Computed values

| compound | space group | system | functional | remark | result | experiment |
|---|---|---|---|---|---|---|
| InHf6N(11-20) slab | No. 148 | 12.6 Å thick | r2SCAN+SOC | - | workfunction 3.67 eV | - |
| wolframite-type WMgO4 | - | cobalt substituting for tungsten, x_Co = 25% | HSE06 | - | computed largest spacing between adjacent energy levels near the Fermi level 2.423 eV; computed E_LUMO − E_HOMO 2.423 eV; net spin magnetic moment per cell 3 μ_B; max. atomic spin moment m_s 1.072 μ_B | undoped WMgO4 (wolframite, monoclinic, P2/c): band gap 4.06 eV |
| MgBa3Ge2(010) slab | No. 72 | 15.3 Å thick | LDA | - | computed minimum direct band gap 0.227 eV | - |
| wolframite InTaO4 | P2/c | Sc substituting for In, 1 in 4 | SCAN | doubtful: it includes the strain energy of another functional's geometry | energy of substitution -5.21 eV | - |
| RhSb3S8 | No. 166 | - | mBEEF | - | DOS near E_F (about ±0.4 eV) 0.407 states/eV per atom | - |
| 6R-TaSe2 | - | germanium substituting for selenium (site 1 of 4), sublattice concentration 1/16 | HSE06+D3(BJ) | doubtful: the cells may differ in a second way, such as a distortion that only some of them made, so their differences needn't come from the stated change | energy of substitution 2.25 eV | - |
| C54 Al2Ru(001) slab | - | 4.4 Å thick | r²SCAN | - | computed E_gap 0.00 eV | bulk Al2Ru (Fddd): band gap 0.3 eV (polycrystal, 95% dense, Arrhenius fit of resistivity above 500 K) |
| RhCrAs | No. 189 | - | r²SCAN | not the ground state | DOS near E_F (about ±0.2 eV) 0.459 states/eV per atom; spin polarization P close to the Fermi level 44.66 %; max. atomic spin moment m_s 3.630 μ_B | ordered moment 2.21 μB (for Cr, 3.5 K, neutron powder diffraction) |
| GaAl4B3N8 | Cm | neutral Al vacancy (site 3 of 4), 48-atom cell | r²SCAN | - | net spin magnetic moment per cell 3 μ_B; max. atomic spin moment m_s 0.577 μ_B | - |
| Zn3CdHg2O6 | Cm | - | PBEsol | doubtful: the gap is so narrow that the bands may be inverted | hole effective mass (harmonic mean over directions) 1.143 m_e | - |
| Ti3Ta2C5(010) slab | No. 71 | 8.7 Å thick | PBEsol | - | DOS near E_F (about ±0.2 eV) 0.220 states/eV per atom | - |
| Fe4Rh5Zn | P4/mmm | - | PBEsol+DMFT | - | largest screened d-shell local moment in the paramagnetic phase 2.865 μ_B; largest instantaneous d-shell moment m_inst 3.019 μ_B | - |